First-principles data

trigonal Ti3CN2 in P-3m1 | PBE | a-axis lattice constant 3.024 Å | unit-cell edge length c 7.405 Å | density ρ 5.199 g/cc | average distance from each atom to its closest neighbor 2.127 Å | shortest C–neighbor distance in the first coordination shell 2.132 Å | longest center-to-vertex distance in the C coordination polyhedron 2.132 Å
PdNi6AuIn4 in Pmm2 | PBE | a-axis lattice constant 4.419 Å | b lattice parameter 5.192 Å | unit-cell edge length c 8.880 Å | density ρ 9.085 g/cc | average distance from each atom to its closest neighbor 2.569 Å | shortest Pd–neighbor distance in the first coordination shell 2.542 Å
monoclinic TiTa2NbC4 in Cm, biaxially strained by -1.5% in the (010) plane | PBEsol | a-axis lattice constant 10.19 Å | b lattice parameter 3.149 Å | unit-cell edge length c 5.320 Å | density ρ 10.88 g/cc | average distance from each atom to its closest neighbor 2.156 Å | shortest Ti–neighbor distance in the first coordination shell 2.148 Å
hcp Tm in P63/mmc, -3% biaxial strain in the (0001) plane | LDA | a-axis lattice constant 3.307 Å | unit-cell edge length c 5.630 Å | density ρ 10.52 g/cc | average distance from each atom to its closest neighbor 3.307 Å | shortest Tm–neighbor distance in the first coordination shell 3.307 Å | longest center-to-vertex distance in the Tm coordination polyhedron 3.401 Å [measured: unstrained Tm (P63/mmc): density = 9.318 g/cm³ (298 K); unstrained Tm (hcp, P63/mmc): a = 3.537, c = 5.562 Å (293 K)]
hexagonal TiCoSi in P-62m | PBEsol | a-axis lattice constant 5.964 Å | unit-cell edge length c 3.687 Å | density ρ 5.917 g/cc | average distance from each atom to its closest neighbor 2.393 Å | shortest Co–neighbor distance in the first coordination shell 2.308 Å | longest center-to-vertex distance in the Co coordination polyhedron 2.908 Å
10H-ZnS, -1.2% uniaxial strain parallel to [0001] | PBE | a-axis lattice constant 3.859 Å | unit-cell edge length c 31.07 Å | density ρ 4.037 g/cc | average distance from each atom to its closest neighbor 2.346 Å | shortest Zn–neighbor distance in the first coordination shell 2.345 Å | longest center-to-vertex distance in the Zn coordination polyhedron 2.356 Å [measured: unstrained ZnS (phase not stated): density = 4.1 g/cm³; unstrained ZnS (wurtzite 10H, P63mc): a = 3.824, c = 31.2 Å]
orthorhombic ScPb2NbO6 in Pmm2 | r2SCAN | a-axis lattice constant 4.018 Å | b lattice parameter 8.089 Å | density ρ 7.731 g/cc | average distance from each atom to its closest neighbor 2.040 Å | longest center-to-vertex distance in the Nb coordination polyhedron 2.034 Å
rhombohedral BaAl2ZrO6 in R32 | PBEsol | a-axis lattice constant 5.346 Å | unit-cell edge length c 13.12 Å | density ρ 5.806 g/cc | average distance from each atom to its closest neighbor 1.995 Å
trigonal YbReMnSb2 in P3m1, -1.5% uniaxial strain parallel to [0001] | PBE | a-axis lattice constant 4.002 Å | unit-cell edge length c 8.311 Å | density ρ 9.476 g/cc | average distance from each atom to its closest neighbor 2.739 Å | shortest Sb–neighbor distance in the first coordination shell 2.645 Å | longest center-to-vertex distance in the Sb coordination polyhedron 2.733 Å
orthorhombic Li2AuF5 in Cmcm | PBE+D3(BJ) | a-axis lattice constant 4.624 Å | b lattice parameter 10.43 Å | unit-cell edge length c 9.739 Å | density ρ 4.323 g/cc | average distance from each atom to its closest neighbor 1.879 Å
NbVW2 in P2/m, P2/m order with 75% unlike pairs | PBE | a-axis lattice constant 2.742 Å | b lattice parameter 4.485 Å | unit-cell edge length c 5.249 Å | density ρ 13.36 g/cc | average distance from each atom to its closest neighbor 2.710 Å
trigonal Ge3Sn2C3 in P3m1, +2.4% uniaxial strain parallel to [0001] | rev-vdW-DF2 | a-axis lattice constant 3.002 Å | unit-cell edge length c 17.19 Å | density ρ 6.082 g/cc | average distance from each atom to its closest neighbor 2.069 Å | shortest Sn–neighbor distance in the first coordination shell 2.222 Å | longest center-to-vertex distance in the Sn coordination polyhedron 3.002 Å
orthorhombic PtNiSi2 in Pmn2_1, biaxially strained by -0.8% in the (001) plane | LDA | a-axis lattice constant 3.458 Å | b lattice parameter 5.276 Å | unit-cell edge length c 5.773 Å | density ρ 9.774 g/cc | average distance from each atom to its closest neighbor 2.328 Å | shortest Si–neighbor distance in the first coordination shell 2.324 Å
monoclinic Sn4SSe7 in Pm | r2SCAN+D3(BJ) | a-axis lattice constant 6.588 Å | b lattice parameter 3.806 Å | unit-cell edge length c 12.38 Å | density ρ 5.668 g/cc | average distance from each atom to its closest neighbor 2.680 Å | interaxial angle β in the conventional cell 90.01 °
monoclinic Au4O3S3 in C2, biaxially strained by +3% in the (001) plane | LDA | a-axis lattice constant 11.15 Å | b lattice parameter 4.631 Å | unit-cell edge length c 8.384 Å | density ρ 9.208 g/cc | average distance from each atom to its closest neighbor 2.108 Å | shortest Au–neighbor distance in the first coordination shell 2.006 Å
γ-TaNO, -0.8% uniaxial strain parallel to [100] | PBEsol | a-axis lattice constant 12.95 Å | b lattice parameter 3.878 Å | unit-cell edge length c 6.704 Å | density ρ 8.724 g/cc | average distance from each atom to its closest neighbor 1.947 Å | shortest O–neighbor distance in the first coordination shell 1.912 Å [measured: TaNO (C2/m): a = 12.931, b = 3.874, c = 6.698 Å (powder X-ray diffraction, on the paper's own axes)]
trigonal Ge3Si in P3m1 | PBEsol | a-axis lattice constant 3.954 Å | unit-cell edge length c 12.97 Å | density ρ 4.653 g/cc | average distance from each atom to its closest neighbor 2.411 Å
triclinic V8TlO13 in P1 | PBE+U | a-axis lattice constant 6.578 Å | b lattice parameter 6.607 Å | unit-cell edge length c 6.618 Å
orthorhombic WMo3S8 in Pmm2, biaxially strained by +0.75% in the (010) plane | r2SCAN+D3(BJ) | a-axis lattice constant 3.193 Å | b lattice parameter 12.30 Å | unit-cell edge length c 5.532 Å | density ρ 5.564 g/cc | average distance from each atom to its closest neighbor 2.405 Å | shortest W–neighbor distance in the first coordination shell 2.401 Å
rhombohedral Bi3SbTe6 in R3m | PBE+D3(BJ) | a-axis lattice constant 4.358 Å | unit-cell edge length c 60.31 Å | density ρ 7.603 g/cc | average distance from each atom to its closest neighbor 3.084 Å | shortest Te–neighbor distance in the first coordination shell 3.019 Å | longest center-to-vertex distance in the Te coordination polyhedron 3.239 Å
Ge2SiN4 in Pm, +1% uniaxial strain along [010] | LDA | a-axis lattice constant 7.836 Å | b lattice parameter 3.038 Å | unit-cell edge length c 7.847 Å | density ρ 4.700 g/cc | average distance from each atom to its closest neighbor 1.778 Å | shortest N–neighbor distance in the first coordination shell 1.731 Å
Fe5Co4Ni in Cmmm, +1.6% biaxial strain in the (001) plane | PBEsol | a-axis lattice constant 4.004 Å | b lattice parameter 19.99 Å | unit-cell edge length c 2.759 Å | density ρ 8.627 g/cc | average distance from each atom to its closest neighbor 2.423 Å | shortest Fe–neighbor distance in the first coordination shell 2.420 Å
β′-AgZn in Pm-3m | r2SCAN | a-axis lattice constant 3.145 Å | density ρ 9.252 g/cc | average distance from each atom to its closest neighbor 2.723 Å | shortest Ag–neighbor distance in the first coordination shell 2.723 Å | longest center-to-vertex distance in the Ag coordination polyhedron 2.723 Å [measured: a = 3.162 Å (CsCl type (B2))]
triclinic Mn2NiV6O18 in P-1 | PBE+U | a-axis lattice constant 4.958 Å | b lattice parameter 7.349 Å | unit-cell edge length c 9.179 Å
orthorhombic HgS in Cmcm | rev-vdW-DF2 | a-axis lattice constant 3.756 Å | b lattice parameter 12.45 Å | unit-cell edge length c 3.815 Å | density ρ 8.662 g/cc | average distance from each atom to its closest neighbor 2.681 Å | closest interatomic contact involving mercury 2.681 Å [measured: HgS (alpha, P3121): density = 8.1 g/cm³ (298 K)]
orthorhombic K5RbS6 in Amm2, biaxially strained by -3% in the (100) plane | PBE | a-axis lattice constant 6.163 Å | b lattice parameter 14.53 Å | unit-cell edge length c 8.350 Å | density ρ 2.102 g/cc | average distance from each atom to its closest neighbor 2.660 Å | shortest K–neighbor distance in the first coordination shell 3.108 Å
monoclinic Pd2Ni2SiGe3 in Pm, biaxially strained by +1.5% in the (001) plane | PBEsol | a-axis lattice constant 5.566 Å | b lattice parameter 3.538 Å | unit-cell edge length c 5.850 Å | density ρ 8.306 g/cc | average distance from each atom to its closest neighbor 2.389 Å | shortest Ge–neighbor distance in the first coordination shell 2.396 Å
tetragonal LaNbO4 in I4_1/a, biaxially strained by +1.5% in the (001) plane | PBE | a-axis lattice constant 5.511 Å | unit-cell edge length c 11.57 Å | density ρ 5.591 g/cc | average distance from each atom to its closest neighbor 1.985 Å | shortest O–neighbor distance in the first coordination shell 1.879 Å | longest center-to-vertex distance in the O coordination polyhedron 1.879 Å [measured: unstrained LaNbO4 (monoclinic, C2/c): density = 5.906 g/cm³ (powder, X-ray density, XRD unit cell)]
triclinic Hf2Sn2SeS7 in P1, biaxially strained by +0.5% in the (001) plane | PBEsol | a-axis lattice constant 5.962 Å | b lattice parameter 6.399 Å | unit-cell edge length c 6.401 Å | density ρ 6.110 g/cc | average distance from each atom to its closest neighbor 2.549 Å | shortest S–neighbor distance in the first coordination shell 2.505 Å
Ni2O2Se in I41md, at 4.5 GPa | r2SCAN | a-axis lattice constant 5.297 Å | unit-cell edge length c 8.510 Å | density ρ 6.352 g/cc | average distance from each atom to its closest neighbor 1.959 Å | mean Ni-site bond distance (CN = 3) 1.879 Å
trigonal In6PAs2Sb3 in P3m1 | PBEsol | a-axis lattice constant 4.433 Å | unit-cell edge length c 21.74 Å | density ρ 5.542 g/cc | average distance from each atom to its closest neighbor 2.682 Å
orthorhombic ZnBi in Pbca | PBEsol | a-axis lattice constant 6.378 Å | b lattice parameter 7.946 Å | unit-cell edge length c 8.294 Å | density ρ 8.670 g/cc | average distance from each atom to its closest neighbor 2.686 Å